Calculated properties

InRh₁₅Y₁₆ (Fm3̄m, no. 225) by r²SCAN => crystal density 7.87 g/cm³, energy relative to competing phases 26 meV per atom, atomization energy per atom 5.52 eV atom⁻¹, DOS at EF 0.47 per eV per atom
YRh2Si (P63/mmc), (10-10) surface by r2SCAN+rVV10 => E_vac − EF 3.86 eV
In₂Mg₃Se₆ (R3, no. 146) by r2SCAN+rVV10 => formation enthalpy -1.08 eV atom⁻¹
Nb₂O₁₅P₄ (P2₁, no. 4) by an optimally tuned hybrid (PBE-based, with a spin-orbit correction) => calculated lowest direct band gap minus fundamental band gap from the optimally tuned hybrid 0.00 eV
BMn₆Si₂ (P6̄2m, no. 189), double counting: fixed, kelvin: 600 by r2SCAN+DMFT at 600 K with a fixed double counting => magnetic-ion contribution to the states at the poorer edge of the DMFT gap (0 if there is no gap or a wide band sets it) 0.00 %
MgCdZn2Se4 (I-42m), interstitial Cu by the study of a defect (r2SCAN+rVV10, against HSE06's band edges) => defect formation energy E_f (EF at midgap, most favorable chemical potentials) 0.97 eV, ΔEf of the interstitial (EF at mid-gap, μ of the pure element) 0.97 eV
Pt3SnBi5 (P31m), (0001) surface by RPBE => ΔE_O (RPBE) 1.48 eV, ΔE_ads(CO) at the RPBE level -0.01 eV, energy of adsorption of O minus that of CO using the Hammer–Hansen–Nørskov revised PBE (RPBE) functional 1.49 eV
CaCu2O4 (I41/a), element: Li by the filling of voids (r2SCAN) => incorporated Li content x (atoms/f.u.) 4
Co2FeAl (Fm-3m), (110) surface by RPBE => surface energy γ 2.13 J m⁻²
Co2ZrAl (Fm-3m) by r2SCAN+rVV10 => formation enthalpy -0.51 eV atom⁻¹
Bi₃In₅ (I4/mcm, no. 140) by LDA => bulk elastic modulus 52 GPa
GeNNaRu₂ (Cmcm, no. 63) by r²SCAN => formation enthalpy -0.14 eV atom⁻¹
Ti3O4 (I4/mmm) by GGA-PBEsol => formation enthalpy -2.91 eV atom⁻¹
SSc₂Zn (Cmcm, no. 63) by r2SCAN+rVV10 => formation enthalpy -1.26 eV atom⁻¹
pentaniobium trisilicide (Nb₅Si₃) (I4/mcm, no. 140), (310) surface by r²SCAN => surface energy γ 2.57 J m⁻²
CuGdO₃ (R3̄c, no. 167) by r2SCAN+U => calculated Eg (direct) 1.13 eV
Ca2TiIrO6 (P21/c) by r²SCAN => formation enthalpy -2.65 eV atom⁻¹
IrNbO₆Sr₂ (P2₁/c, no. 14), nonmagnetic calculation by r²SCAN => crystal density 7.33 g/cm³, atomization energy per atom 6.04 eV atom⁻¹
La8Ga7AlO24 (P-1) by HSE => volume per atom 11.7 Å3/atom
(010)-oriented La₃Ni₃Si₇ surface (Amm2, no. 38), nonmagnetic calculation by r²SCAN => surface energy γ 1.27 J m⁻²
NbZn₅ (P4/mmm, no. 123) by r²SCAN => formation enthalpy -0.09 eV atom⁻¹
BiS₂Y₄ (Cmcm, no. 63) by r²SCAN => formation enthalpy -1.63 eV atom⁻¹
MoSc (Pmma, no. 51) by r²SCAN => volume per atom 18.6 Å3/atom
Pb2PtO6 (Pnnm) by r²SCAN => volume per atom 13.9 Å3/atom
In₃Li₃Ni₂ (R3m, no. 160) by r²SCAN => volume per atom 15.5 Å3/atom
(100)-oriented AlSe₃Y surface (Pm, no. 6) by r2SCAN+rVV10 (remark: may be polar) => surface energy γ 0.44 J m⁻²
O₆Os₂Pb (P3̄1m, no. 162) by r²SCAN => maximum on-site magnetic moment 1.14 μ_B, saturation magnetisation μ_0M_s 0.00 T, energetic preference for ferromagnetism over the lowest-lying alternative ordering -279 meV per magnetic atom
RuVTe3 (P21/m) by r2SCAN+rVV10 => energy per unit area required to peel a layer from the bulk 25.0 meV Å⁻²
β-magnesium sulphate by r²SCAN => volume per atom 11.3 Å3/atom; vs lab value: volume 11.30 Å³/atom (4 K, diffraction)
MgSn(SO4)3 (R3c) by r2SCANh => volume per atom 13.8 Å3/atom
CaPbPd (Pnma, no. 62), nonmagnetic calculation by r2SCAN+rVV10 => crystal density 8.37 g/cm³, atomization energy per atom 3.95 eV atom⁻¹, DOS at EF 0.421 per eV per atom
manganese metal (Mn) (I4̄3m, no. 217), (110) surface by r²SCAN => meta-GGA (r2SCAN) adsorption energy for *O -1.91 eV, meta-GGA (r2SCAN) adsorption energy for *C 1.26 eV, r2SCAN-calculated ΔΔE_ads(C − O) 3.18 eV